PNO2F6 (Cmmm); PBEsol+D3 (remark: doubtful: it relaxed to a cell whose proportions differ from the given one's by over 8%); calculated E_g (direct) 2.647 eV
silver barium bromide AgBa2Br5 (C2/c, No. 15); HSE; calculated E_g (direct) 3.649 eV
lithium scandium aluminum oxide Li2ScAlO4 (I-42m, No. 121); r²SCAN; calculated E_g (direct) 5.786 eV
silver copper indium telluride AgCuIn2Te4 (I-4, No. 82), at 3 GPa; r²SCAN; calculated E_g (direct) 0.612 eV
francium potassium yttrium iodide Fr2KYI6 (Fm-3m, No. 225), lattice fixed to that of Fr2KYBr6; r²SCAN; calculated E_g (direct) 3.565 eV
germanium dioxide (GeO2) (Pna2_1, No. 33); optB88-vdW; calculated E_g (direct) 3.780 eV [measured: GeO2 (rutile, P42/mnm): band gap = 4.6 eV]
yttrium scandium sodium oxide Y2ScNa3O6 (C2/m, No. 12); DD-r2SCANH; calculated E_g (direct) 7.711 eV
KAsF4 (C2, No. 5), biaxial ε_∥ = +1.5%, (001) plane; TASK; calculated E_g (direct) 6.322 eV
cesium silver bismuth bromide double perovskite; HSEsol; calculated E_g (direct) 3.156 eV [measured: Cs2AgBiBr6 (Fm-3m): smallest direct gap = 2.5 eV (film, optical absorption)]
K2NiF4-type dicalcium silicate (I4/mmm, No. 139), biaxial ε_∥ = +1%, (100) plane; GGA-PBEsol; calculated E_g (direct) 5.031 eV
MgScNO (P4/mmm, No. 123), at 10 GPa; GLLB-SC; calculated E_g (direct) 2.419 eV
magnesium zinc oxide Mg2ZnO3 (Immm, No. 71), uniaxial strain ε = -0.8% along [001]; optB86b-vdW; calculated E_g (direct) 3.735 eV